We ran HSE06 on alpha-manganese telluride [P6_3/mmc] (+2.4% biaxial strain in (0001), no Poisson relaxation) and found that its net magnetic moment is 0.0 μB per atom. When InGa3Al2P6 [P-4m2] is calculated with PBE, the hole mass (harmonic mean over directions) is 0.263 m_e. When ordered Sc0.5Al1.5BN3 [P3m1] (P = 16 GPa) is calculated with PBE, the volume is 9 Å³ per atom. When Sr3ZrSn2O9 [Cmmm] is calculated with r2SCAN+rVV10 (remark: doubtful: it includes the strain energy of another functional's geometry), the formation energy is -2.9 eV per atom. When ordered Mg0.125Hg0.375Zn0.5S [Pm] is calculated with PBEsol, the lattice constant a is 6.840 Å, the lattice constant b is 3.933 Å, the lattice constant c is 13.00 Å, the density is 5.434 g/cm³, the mean distance to the nearest neighbour is 2.377 Å and the β of the conventional cell is 90.33 °. We ran PBE on a two-dimensional crystal of WReS3Se (in-plane uniaxial ε = +3%, ⊥ shortest lattice translation, other dimensions kept constant) (remark: doubtful: the cell may not be fully relaxed) and found that its work function is 4.0 eV. We ran PW91 on TaNbP2 [P-3m1] and found that its density of states within about 0.2 eV of the Fermi level is 0.509 states/eV per atom. When Eu3Pd20As6 [Fm-3m] is calculated with PBE+U, the volume is 18 Å³ per atom. When TaWMo [Fmm2] (uniaxial strain ε = +3% along [100]) is calculated with PBE, the calculated band gap is 0.0 eV. We ran PBE on Fe3Pd4Ni2Si3 [P-3m1] (at the lattice parameters of Fe3Co4Ni2Si3) and found that its net magnetic moment is 0.6 μB per atom. We ran PBE on ReRh3 [P6_3/mmc] and found that its volume is 14 Å³ per atom. When ordered MoS1.5Se0.5 [Pmm2] is calculated with PBE+D3(BJ), the formation energy is -0.9 eV per atom. We ran PBEsol on η2-AlCu (+1.6% [100] uniaxial strain, lateral dimensions fixed) and found that its density of states within about 0.2 eV of the Fermi level is 0.207 states/eV per atom, its energy relative to the unstrained cell is 2.140 meV/atom and its uniaxial stress, positive in tension is 3.055 GPa. When Cs2HgInBr6 [P4/mmm] is calculated with PBEsol, the density is 5.053 g/cm³, the mean distance to the nearest neighbour is 2.968 Å, the lattice constant a is 5.555 Å, the lattice constant c is 11.29 Å and the mean distance from the Hg site to its 6 nearest neighbours is 2.835 Å. When AlP [P-6m2] is calculated with MACE-MPA-0 (machine-learned potential), the shear modulus (Hill average) is 31.78 GPa, the Young's modulus (Hill average) is 86.19 GPa, the energy relative to the zinc blende structure is 471.9 meV/atom and the Poisson's ratio (Hill average) is 0.356. We ran PBE on Ag8Cu7Al [P3m1] (-1.5% uniaxial strain along [11-20]) and found that its lattice constant a is 2.823 Å, its lattice constant c is 35.70 Å, its density is 9.095 g/cm³, its mean distance to the nearest neighbour is 2.686 Å, its shortest distance from Al to its first shell of neighbours is 2.554 Å and its longest distance from Al to its first shell of neighbours is 2.823 Å. When Pb4Nb2O9 [P-3m1] is calculated with SevenNet-l3i5 (machine-learned potential), the volume is 17 Å³ per atom. When In5GaN6 [P3m1] (uniaxial strain ε = -1% along [0001]) is calculated with PBE, the lattice constant a is 3.533 Å, the lattice constant c is 16.99 Å, the density is 6.579 g/cm³, the mean distance to the nearest neighbour is 2.123 Å, the shortest distance from In to its first shell of neighbours is 2.158 Å and the longest distance from In to its first shell of neighbours is 2.198 Å. Measurements on Si (cubic, Fd-3m) find a density of 2.33 g/cm³ (298 K). When silicon-II is calculated with PBEsol, the lattice constant a is 4.766 Å, the lattice constant c is 2.644 Å, the density is 3.106 g/cm³, the mean distance to the nearest neighbour is 2.473 Å, the shortest distance from Si to its first shell of neighbours is 2.473 Å and the longest distance from Si to its first shell of neighbours is 2.644 Å. We ran PBE on ordered Mg0.5Zn0.5O [Pmm2] (Pmm2 ordering) (remark: doubtful: it includes the strain energy of another functional's geometry) and found that its formation energy is -1.9 eV per atom. We ran LDA on Zn2AsBr [R3m] and found that its lowest optical phonon at the zone centre (negative if imaginary) is 39.84 cm⁻¹. When Al6SiGe [P-6m2] is calculated with PET-OMAD-S (machine-learned potential), the volume is 16 Å³ per atom. When LaNbO4 (C2/c) is measured, the volume is 13.85 Å³/atom (diffraction). When lanthanum niobate (LaNbO4) [Cmmm] is calculated with PBEsol, the volume is 15 Å³ per atom. When InB2N3 [Cmc21] (-0.75% biaxial strain in the (100) plane) is calculated with PBEsol, the volume is 8 Å³ per atom. We ran PET-OMAD-S (machine-learned potential) on ordered HgSe0.25Te0.75 [R-3m] and found that its formation energy is -0.1 eV per atom. When ordered CdHf0.5Ti0.5O3 [R3] is calculated with MACE-MPA-0 (machine-learned potential) (remark: without LO-TO splitting), the highest zone-center phonon frequency is 680 cm⁻¹. We ran MACE-MPA-0 (machine-learned potential) on InBP2 [P3m1] and found that its bulk modulus is 70 GPa. We ran PET-OMAD-S (machine-learned potential) on ZrTiO4 [I-4m2] (-2.4% uniaxial strain along [110]) and found that its energy relative to the unstrained cell is 2.965 meV/atom and its uniaxial stress, positive in tension is -3.073 GPa. When GeCdZn4O6 [Cm] is calculated with HSE06, the calculated smallest direct gap is 2.395 eV. As measured, unstrained BaSnO3 (Pm-3m) has a volume of 13.87 Å³/atom (diffraction). When perovskite barium stannate (uniaxial strain ε = -0.5% along [001]) is calculated with PBE+SOC, the volume is 15 Å³ per atom. When Ti3Cr2N5 [C2/m] (+1.6% biaxial strain in (010), no Poisson relaxation) is calculated with PBE, the density of states within about 0.2 eV of the Fermi level is 0.381 states/eV per atom, the spin polarisation near the Fermi level is -9.07 % and the largest spin moment on one atom is 2.476 μB. When Ti5Nb [Pmm2] is calculated with PBEsol, the lattice constant a is 2.775 Å, the lattice constant b is 4.555 Å, the lattice constant c is 7.897 Å, the density is 5.527 g/cm³ and the mean distance to the nearest neighbour is 2.675 Å.